Calculations on Mn₂InTaO₆ (R3) with LDA yield a largest on-site spin moment of 4.293 Bohr magnetons.
Calculations on VPt₂Al₄ (R-3m) (+2% uniaxial strain along [1-100]) with r²SCAN (remark: not the ground state; doubtful: the result may have an error that comes from the set-up or the analysis) yield a largest on-site spin moment of 2.325 Bohr magnetons.
Calculations on Li2MnSiSe4 (I-42m) (+0.75% biaxial strain in the (001) plane) with HSE06 yield a largest on-site spin moment of 4.516 Bohr magnetons, a ΔE vs. the undeformed cell of 0.515 meV per atom and a mean in-plane stress σ∥ (positive = tensile) of 0.473 GPa.
Calculations on CrSI (Pmmn) with LDA yield a largest on-site spin moment of 2.649 Bohr magnetons, an E_MAE (easy axis > 0) of -0.120 meV per atom, a MAE density (easy axis if positive) of -0.818 MJ/m³ and an orbital moment of the most magnetic element of 0.005 Bohr magnetons.
Calculations on Ti₂Co₃Ni₂Al₃ (P4mm) with PBEsol (remark: doubtful) yield a largest on-site spin moment of 0.000 Bohr magnetons.
Calculations on Cd₂CuC₁₀N₄O₈H₁₄Cl₄ (P-1) with PBEsol+U yield a largest on-site spin moment of 0.757 Bohr magnetons.
Calculations on BaFePtO₆ (P-31c) (spins alternating (0001) planes) with MN12-SX yield a largest on-site spin moment of 2.776 Bohr magnetons.
With HSE06, we obtain for VSn₃S₅Se₃ (Cm) a largest on-site spin moment of 1.160 Bohr magnetons.
Calculations on Ba₂UCoO₆ (Fm-3m) with HSE06 yield a largest on-site spin moment of 2.641 Bohr magnetons.
Calculations on Sr₂MnO₃ (C2/c) (+2% biaxial strain in the (001) plane) with PBEsol (remark: not the ground state) yield a largest on-site spin moment of 4.117 Bohr magnetons, a ΔE vs. the undeformed cell of 4.872 meV per atom and a mean in-plane stress σ∥ (positive = tensile) of 2.647 GPa.
With B3LYP, we obtain for double perovskite Ba₂LuRuO₆ a largest on-site spin moment of 2.080 Bohr magnetons. Experiment gives it an ordered moment of 2.06 μB (for Ru, by neutron diffraction).
Calculations on NaHoS₂ (R-3m) with HSE06 (remark: not the ground state) yield a largest on-site spin moment of 3.953 Bohr magnetons.